Calculated properties

PtS₂ in Pbca, two-dimensional (2D) nanosheet, N = 3 layers by r2SCAN+rVV10 -> computed min. direct gap 1.795 eV
Ga2AlBAs4 in Cm, (010) surface, 7.7 Å film by HSE06 -> computed min. direct gap 1.786 eV
CsZnBr₃(001) in C2/m, film thickness 11.6 Å by HSE12s -> computed min. direct gap 5.393 eV
PbSnSSe in R3m, (11-20) surface, 4.2 Å film by r2SCAN+rVV10 (remark: doubtful: the cells may differ in a second way, such as a distortion that only some of them made, so their differences needn't come from the stated change) -> computed min. direct gap 1.578 eV
anatase-type ZrO₂(110) in I4₁/amd, film thickness 5.7 Å by r²SCAN -> computed min. direct gap 4.406 eV; vs measured: bulk ZrO2 (monoclinic, P21/c): smallest direct gap = 5.3 eV (electron energy loss spectroscopy)
Nb₃TeCl₇ in P3̄m1, two-dimensional (2D) nanosheet, layer number N = 1 by HISS -> computed min. direct gap 2.076 eV, directionally averaged hole effective mass (harmonic mean) 5.031 m₀
RhTeBr in C2/m, two-dimensional (2D) nanosheet, N = 2 layers by HISS+SOC -> computed min. direct gap 2.246 eV, directionally averaged hole effective mass (harmonic mean) 1.537 m₀
Cs3F2Cl in P-3m1, (10-10) surface, 3.8 Å film by HISS -> computed min. direct gap 6.125 eV
RbHS(112̄0) in R3m, film thickness 7.7 Å by HSE12s -> computed min. direct gap 3.784 eV
Li₂MgTiO₄(100) in I4̄m2, film thickness 10.1 Å by HSE06 -> computed min. direct gap 3.736 eV
Y3Sc2AlN6 in C2/m by HISS -> computed min. direct gap 2.725 eV, directionally averaged hole effective mass (harmonic mean) 0.408 m₀
CaAg₂S₂(112̄0) in P3̄m1, film thickness 10.3 Å by N12-SX -> computed min. direct gap 1.934 eV
δ-Y₄Zr₃O₁₂ by LDA -> computed min. direct gap 3.863 eV
Cs₃H₂F(001) in Immm, film thickness 13.0 Å by r2SCAN+D3(BJ)-ATM -> computed min. direct gap 2.982 eV
α-YSF in P4/nmm by HSE06 -> computed min. direct gap 2.237 eV
KNaPH(112̄0) in P3m1, film thickness 14.9 Å by HSE06 -> computed min. direct gap 1.713 eV